Simulation summary

When tetragonal Ti2GeO2 (I-4m2, #119) is calculated with SevenNet-0+D3(BJ) (machine-learned potential) (remark: doubtful: it relaxed to a cell whose proportions differ from the given one's by over 8%), the formation energy per atom is -1.63 eV/atom.
We ran PBE on orthorhombic Al3Fe4Nd2C3 (Cmcm, #63) and found that its formation energy per atom is -0.16 eV/atom.
We ran SevenNet-0 (machine-learned potential) on monoclinic Al5CuPt2IrCo (Pm, #6) and found that its formation energy per atom is -0.78 eV/atom.
We ran RPBE on La5Pb3 (P63/mcm) (remark: doubtful: it includes the strain energy of another functional's geometry) and found that its formation energy per atom is -0.54 eV/atom. When it is measured, the formation enthalpy is -577 kJ/mol (300 K, direct isoperibol calorimetry).
We ran PET-MAD-S 1.6 (machine-learned potential) on CsSrF3 (R-3c) and found that its formation energy per atom is -3.71 eV/atom.
We ran PBE on trigonal AlLu2LaO6 (P3m1, #156) and found that its formation energy per atom is -3.16 eV/atom.
We ran PBE+D3(BJ) on orthorhombic AlGa (Aem2, #39) and found that its formation energy per atom is 0.09 eV/atom.
When orthorhombic Ti2N2S (Cmc2_1, #36) is calculated with PBE (remark: doubtful: it includes the strain energy of another functional's geometry), the formation energy per atom is -1.25 eV/atom.
We ran PBE on orthorhombic TiZr2HfO8 (Pmm2, #25) and found that its formation energy per atom is -3.24 eV/atom.
We ran PET-MAD-S 1.6 (machine-learned potential) on a two-dimensional crystal of Ti2S3Se and found that its formation energy per atom is -1.45 eV/atom.
We ran PBE on tetragonal In2Ca3 (P4/mbm, #127) and found that its formation energy per atom is -0.40 eV/atom.
When orthorhombic Ge3S2Se (Immm, #71) is calculated with MACE-MPA-0 (machine-learned potential), the formation energy per atom is -0.20 eV/atom.
We ran PET-OMat-S (machine-learned potential) on monoclinic SbNbS4 (Cm, #8) (remark: doubtful: it includes the strain energy of another functional's geometry) and found that its formation energy per atom is -0.40 eV/atom.
When hexagonal TaTiS4 (P-6m2, #187) is calculated with rSCAN (remark: doubtful: it includes the strain energy of another functional's geometry), the formation energy per atom is -1.26 eV/atom.
We ran LDA on Zn2SnO4 (I-42d) (remark: doubtful: it includes the strain energy of another functional's geometry) and found that its formation energy per atom is -1.69 eV/atom.
We ran PBE on YBCO (YBa2Cu3O7) (remark: doubtful: it includes the strain energy of another functional's geometry) and found that its formation energy per atom is -1.80 eV/atom. When it is measured, the formation enthalpy is -2660 kJ/mol (solution calorimetry).